First-principles data

Compound	Symmetry	Case	Functional	Theoretical VBM–CBM gap [eV]	observed
BaSrZn2O2S2	P3m1	-	LC-ωPBE	8.69	-
ZrTi2Se6	P-3m1	-3.6% uniaxial strain along [1-100], other dimensions held	HSE12s	0.00	-
ZrRhCuSn	F-43m	-	rMS-RPBEl	0.00	-
Y2RuNiZn	Imm2	+2% biaxial (001) strain at constant perpendicular cell length	r²SCAN+rVV10	0.00	-
CdRh2Al	Fm-3m	-	HISS	0.00	-
Ga2AsPSe6Te2	P1	-	DFT-HSE06	1.15	-
TaNb2SiC4	P3m1	-	DFT-HSE06	0.00	-
CaSnN2	I-42d	-	DFT-HSE06	2.39	CaSnN2 (R-3m): band gap = 2.3 eV (UV-vis diffuse reflectance)
TiIrZnAl	F-43m	-	DFT (LDA)	0.26	-
CaOBr	C2/m	-	revTPSS	3.64	-
Zr2SSe2Te	Pm	+2.4% uniaxial strain along [001], other dimensions held	BEEF-vdW	0.00	-
BeCdZn2S4	I-42m	-	B3LYP+SOC	3.58	-
Pb4Se2STe	Cm	-	DFT-r2SCAN	0.83	-
MoIr2Ga	P4/mmm	-	DFT-HSE06	0.00	-
CdHg4Se2Te3	I-4m2	-	DFT-PBEsol	0.00	-
In4As3N	Pm-3m	-	DFT-HSE06	0.00	-
IrPt2Al2	P-3m1	at 10 GPa	sX-LDA	0.00	-
ZrPtNiZn	Imm2	-	DFT-HSE06	0.00	-
Cu3Au-type TiIr3	-	5 GPa	DFT-PBEsol	0.00	-
distrontium stannate	P21/m	4 GPa	SCAN	3.16	Sr2SnO4 (Cmce) at ambient pressure: optical gap = 4.6 eV (roughly, at an unstated temperature, by optical absorption)
Nb5Ni	P4/mmm	-	HSEsol	0.00	-
RuAsTe	P21/c	-	GLLB-SC	1.43	-
Cd2Be2S3Se	R3m	-0.5% [1-100] uniaxial strain	sX-LDA	2.20	-
scheelite strontium tungsten oxide	-	uniaxial strain ∥ [110]: +1.5%, transverse dimensions constant	SOGGA	4.47	-
Ba2CuO4	I4/mmm	-	DFT-PBEsol	0.00	-
vanadium metal	Fd-3m	-	DFT-HSE06	0.00	V (phase not stated): band gap = 0 eV (metallic, no gap)
ZnPbP2	I-42d	+3% biaxial (001) strain at constant perpendicular cell length	DFT-HSE06	0.26	-
Ba2ZrPbO6	Fm-3m	-	PBEsol0	4.55	-
InGaAlSb3	Cc	-	DFT-HSE06	1.05	-
BaPbCdO2Br2	Cm	-	revM06	5.47	-
AgSn2Sb	R3m	-	DFT-HSE06	0.00	-
LaYO3	P2/m	-	r²SCAN0	6.26	-